[LAK] alpha-MoNa2O4: mean atomic volume = 13 A^3/atom; vs experiment: volume 13.50 Å³/atom (298 K, diffraction)